Within HSE06, Pt₁₇SiO₃₆ [P3̄m1, trigonal] is found to have a calculated band gap of 2.8 eV.
The (101) surface of YNiSi [Pnma] was studied in r²SCAN (remark: on (101), with the saddle 0.39 eV below the gas), where its barrier to splitting gaseous NH3 in r2SCAN equals 0.00 eV.
Within r²SCANh, Zn16Nb7AsN24 [Pm] is found to have a net magnetic moment of 0.0 μB/atom.
Within a hybrid's calculation of manganese's light (HSE06 ΔSCF on r²SCAN+U's structure, scaled to measurement), Sn₃Ca₂O₈ [C2/m, monoclinic] is found to have an energy of Mn²⁺'s emission of 2.02 eV.